At the DFT-r2SCAN level, tetragonal silicon(IV) sulfide (under biaxial strain of +1.5% in the (001) plane) shows a V/N of 22.6 Å³ per atom. In the lab, unstrained SiS2 (I-42d) shows a volume of 21.34 Å³/atom (diffraction).
According to rev-vdW-DF2, ReSTe (Pm) has a formation energy of -0.18 eV per atom.
According to DFT-r2SCAN, SrCuSb (P63/mmc) (uniaxially strained by +1% along [0001]) has a V/N of 26.3 Å³ per atom.
According to optB88-vdW, Al3Ge2 (P4/mbm) (remark: doubtful: it includes the strain energy of another functional's geometry) has a formation energy of 0.19 eV per atom.
At the PET-MAD-S 1.6+D3(BJ) (machine-learned potential) level, ordered GaTe0.25Se0.375S0.375 (P3m1) shows a formation energy of -0.64 eV per atom.
At the DFT-PBE level, InFe2GaO6 (P-3m1) (remark: doubtful) shows a near-Fermi-level density of states (DOS, window half-width ≈ 0.2 eV) of 0.621 states/eV per atom and a spin polarisation of the electronic states near the Fermi level of 21.32 %.
At the DFT-PBE level, SrMg3 (P63/mmc) (+2.25% biaxial strain in the (0001) plane, other dimensions held) shows a near-Fermi-level density of states (DOS, window half-width ≈ 0.2 eV) of 0.708 states/eV per atom and an average in-plane normal stress (+ tensile, − compressive) of 1.000 GPa.
According to TPSS, GeSi3 (P3m1) has a conduction-band effective mass of 0.28 m_e.
According to DFT-PBEsol, Sc2OSeTe (R3m) has a V/N of 19.0 Å³ per atom.
According to r2SCAN+rVV10, Mg2PBr (R3m) (remark: doubtful) has a mh* (harmonic average over directions) of 0.467 m_e.
At the DFT-PBE level, Mg3N2O8 (P21/c) shows a theoretical smallest direct gap of 5.139 eV.
At the DFT-PBE level, CoCu (P-6m2) shows a near-Fermi-level density of states (DOS, window half-width ≈ 0.2 eV) of 0.979 states/eV per atom, an average band velocity magnitude at EF of 3.212 10⁵ m/s, a spin polarisation of the electronic states near the Fermi level of -65.56 % and a maximum local spin moment of 1.590 μ_B.